vanadium(IV) fluoride (VF₄), two-dimensional (2D) nanosheet by HSE06 hybrid DFT (remark: doubtful) -> calculated largest spacing between adjacent energy levels near the Fermi level 3.641 eV
Ba2H6CoO6 [P21/c], Cr substituting for Co, 1 in 4 by r2SCAN meta-GGA (remark: doubtful) -> calculated largest spacing between adjacent energy levels near the Fermi level 1.218 eV
M'-yttrium orthotantalate [P2/c], neutral hydrogen in an interstitial position, simulation box of 24 atoms by DFT (PBE) -> calculated largest spacing between adjacent energy levels near the Fermi level 3.583 eV, calculated energy gap between occupied and unoccupied states 0.356 eV; vs experiment: undoped YTaO4 (P2/c): band gap = 5.1 eV (powder, absorption edge and luminescence excitation)
Na₂Cu₂TeO₆ [C2/m], neutral sodium vacancy defect, simulation box of 33 atoms by r2SCAN meta-GGA -> calculated largest spacing between adjacent energy levels near the Fermi level 0.884 eV, calculated energy gap between occupied and unoccupied states 0.000 eV
zinc-blende Si₀.₅Ge₀.₅, antimony at the silicon position, substitution level 1/16 by optB88-vdW -> calculated largest spacing between adjacent energy levels near the Fermi level 0.477 eV, calculated energy gap between occupied and unoccupied states 0.000 eV; vs experiment: Si0.5Ge0.5 (alloy, amorphous): optical gap = 1.43 eV (film, hydrogenated a-Si,Ge:H, about 50 at.% Ge, magnetron sputtered, Tauc plot)
Sn3GeS4Se4 [P-3m1], neutral Kr interstitial, 36-atom cell by DFT-LDA -> calculated largest spacing between adjacent energy levels near the Fermi level 0.256 eV, calculated energy gap between occupied and unoccupied states 0.256 eV
CuMnO₂ [P-1], silver at the copper position, substitution level 1/8 by WC -> calculated largest spacing between adjacent energy levels near the Fermi level 0.384 eV, calculated energy gap between occupied and unoccupied states 0.384 eV
GeSi₅C₆ [P3m1] by MS2 -> calculated largest spacing between adjacent energy levels near the Fermi level 1.945 eV, calculated energy gap between occupied and unoccupied states 1.945 eV
hexagonal Na3Sb [P63/mmc], Cd substituting for Na (9-fold site), 1 in 18 by HSE06 hybrid DFT -> calculated largest spacing between adjacent energy levels near the Fermi level 0.685 eV, calculated energy gap between occupied and unoccupied states 0.000 eV; vs experiment: undoped Na3Sb (α, P63/mmc): band gap = 1.1 eV
BSbO₄ [I4₁/amd] by DFT (PBEsol) -> calculated largest spacing between adjacent energy levels near the Fermi level 3.122 eV, calculated energy gap between occupied and unoccupied states 1.544 eV
HAlO₂, two-dimensional (2D) nanosheet by HSE06 hybrid DFT -> calculated largest spacing between adjacent energy levels near the Fermi level 5.739 eV, calculated energy gap between occupied and unoccupied states 5.739 eV
Al2SeS [P3m1] by PBE0@PBE -> calculated largest spacing between adjacent energy levels near the Fermi level 2.619 eV, calculated energy gap between occupied and unoccupied states 2.619 eV
Zn3S2Se [Cm] by PBE0 -> calculated largest spacing between adjacent energy levels near the Fermi level 3.559 eV, calculated energy gap between occupied and unoccupied states 3.559 eV
Ge₂Si [C2/m] by DFT (PBE) -> calculated largest spacing between adjacent energy levels near the Fermi level 0.502 eV, calculated energy gap between occupied and unoccupied states 0.502 eV
BiSbTe₃, neutral antisite bismuth on the antimony sublattice in a sheet, simulation box of 20 atoms by PBE+D3(BJ) -> calculated largest spacing between adjacent energy levels near the Fermi level 0.879 eV, calculated energy gap between occupied and unoccupied states 0.879 eV
zinc metasilicate (ZnSiO₃) [Imm2] by HSE06@PBE -> calculated largest spacing between adjacent energy levels near the Fermi level 4.525 eV, calculated energy gap between occupied and unoccupied states 4.525 eV
MnHfO₃ [R3c], neutral copper in an interstitial position, simulation box of 40 atoms by HSE03 (remark: doubtful) -> calculated largest spacing between adjacent energy levels near the Fermi level 1.811 eV
InAl2P3 [I-4m2] by DFT (PBE) -> calculated largest spacing between adjacent energy levels near the Fermi level 1.619 eV, calculated energy gap between occupied and unoccupied states 1.619 eV
PbAs2O6 [P-31m], Ge substituting for As, 1 in 6 by mBJ -> calculated largest spacing between adjacent energy levels near the Fermi level 3.509 eV, calculated energy gap between occupied and unoccupied states 0.000 eV
glaserite-type K₃NaSe₂O₈ [P-3m1] by HSEsol -> calculated largest spacing between adjacent energy levels near the Fermi level 5.872 eV, calculated energy gap between occupied and unoccupied states 5.872 eV
ScGa2Al3N6 [Cm], neutral N vacancy (site 3 of 6), 36-atom cell by RPBE -> calculated largest spacing between adjacent energy levels near the Fermi level 1.559 eV, calculated energy gap between occupied and unoccupied states 0.000 eV
Ga₄AlPAs₄ [P1], neutral arsenic vacancy defect (site 3 of 4), simulation box of 30 atoms by HSE06 hybrid DFT -> calculated largest spacing between adjacent energy levels near the Fermi level 0.591 eV, total spin magnetic moment of the cell 1 μB, max. atomic spin moment ms 0.140 μB
MgGa₂GeN₄ [Pmm2], neutral antisite magnesium on the germanium sublattice, simulation box of 32 atoms by DFT (PBEsol) -> calculated largest spacing between adjacent energy levels near the Fermi level 1.731 eV, calculated energy gap between occupied and unoccupied states 0.000 eV
ZrSiC₂ [P3m1], neutral carbon vacancy defect (next to 1 Si and 3 Zr), simulation box of 32 atoms by HSE06 hybrid DFT -> calculated largest spacing between adjacent energy levels near the Fermi level 0.764 eV, calculated energy gap between occupied and unoccupied states 0.247 eV